First-principles data

r2SCAN+rVV10 run on KSi3P3 (P2/m), no spin finished: average volume per atom = 24 Å³ per atom
PBEsol run on rhombohedral GaHf11N12 (R3m, #160) finished: average volume per atom = 11 Å³ per atom
r2SCAN run on carbon dioxide phase V finished: average volume per atom = 8 Å³ per atom; vs measured: CO2 (Pa-3): volume = 14.82 Å³/atom (150 K, diffraction)
r2SCAN run on Ga3Al2P5 (Cmc21) finished: average volume per atom = 20 Å³ per atom
r2SCAN run on tetragonal AcCoSb2 (P4/nmm, #129) finished: average volume per atom = 27 Å³ per atom
r2SCAN run on PtIn (P213) finished: average volume per atom = 18 Å³ per atom
r2SCAN run on Sr2Nb2O7 (Imma) finished: average volume per atom = 14 Å³ per atom; vs measured: Sr2Nb2O7 (Cmc21): volume = 13.58 Å³/atom (diffraction)
PBE run on tetragonal CsRh2Se2 (I4/mmm, #139) finished: average volume per atom = 25 Å³ per atom
r2SCAN run on tetragonal CaSiP2 (I-42d, #122) finished: average volume per atom = 22 Å³ per atom
r2SCAN run on trigonal CaSbAsO6 (P312, #149) finished: average volume per atom = 12 Å³ per atom
HSE06+D3 run on trigonal Cu4TeI2 (P-3m1, #164) finished: average volume per atom = 22 Å³ per atom
r2SCAN run on tetragonal Rh3Te (I4/mmm, #139) finished: average volume per atom = 19 Å³ per atom
r2SCAN run on hexagonal GdRu3Si2 (P6/mmm, #191) finished: average volume per atom = 16 Å³ per atom
r2SCAN run on trigonal CaNi2Al4Si3 (P-3m1, #164) finished: average volume per atom = 17 Å³ per atom
r2SCAN run on tetragonal ScRu4B4 (I41/acd, #142) finished: average volume per atom = 11 Å³ per atom
PBEsol run on SmNiGe (P4/nmm) finished: average volume per atom = 19 Å³ per atom
r2SCAN+D4 run on tetragonal lanthanum oxybromide (LaOBr) (P4/nmm, #129) finished: average volume per atom = 21 Å³ per atom; vs measured: volume = 21.07 Å³/atom (diffraction)
PBE run on orthorhombic Cs2Li5Pt10 (Amm2, #38) finished: average volume per atom = 20 Å³ per atom
r2SCAN run on rhombohedral TlMo6Se8 (R-3, #148) finished: average volume per atom = 22 Å³ per atom
r2SCAN run on orthorhombic VCr2B4 (Immm, #71) finished: average volume per atom = 8 Å³ per atom
r2SCAN run on orthorhombic Y2Co2Ga (Immm, #71) finished: average volume per atom = 19 Å³ per atom
PBE run on tetragonal SrRh2P2 (I4/mmm, #139) finished: average volume per atom = 19 Å³ per atom
r2SCAN+rVV10 run on rhombohedral BiIO6 (R3, #146) finished: average volume per atom = 15 Å³ per atom
r2SCAN run on orthorhombic KNb2O4 (Pmm2, #25) finished: average volume per atom = 15 Å³ per atom
r2SCAN run on tetragonal HoHfN2 (P4/mmm, #123) finished: average volume per atom = 13 Å³ per atom
r2SCAN+rVV10 run on trigonal Li2CeAs2 (P-3m1, #164) finished: average volume per atom = 21 Å³ per atom
r2SCAN run on hexagonal Mg3BeAl8O16 (P63mc, #186) finished: average volume per atom = 9 Å³ per atom; vs measured: volume = 9.17 Å³/atom (diffraction)
r2SCAN+rVV10 run on hexagonal LaPt2B (P6222, #180) finished: average volume per atom = 18 Å³ per atom; vs measured: volume = 17.38 Å³/atom (diffraction)
r2SCAN run on tetragonal Rb2BeGeO4 (I-4, #82) finished: average volume per atom = 14 Å³ per atom
r2SCAN run on tetragonal TiGeAs (P4/nmm, #129) finished: average volume per atom = 17 Å³ per atom
r2SCAN run on hexagonal TiNb3S6 (P6322, #182) finished: average volume per atom = 18 Å³ per atom
r2SCAN+rVV10 run on tetragonal ScIrBi (I4mm, #107) finished: average volume per atom = 22 Å³ per atom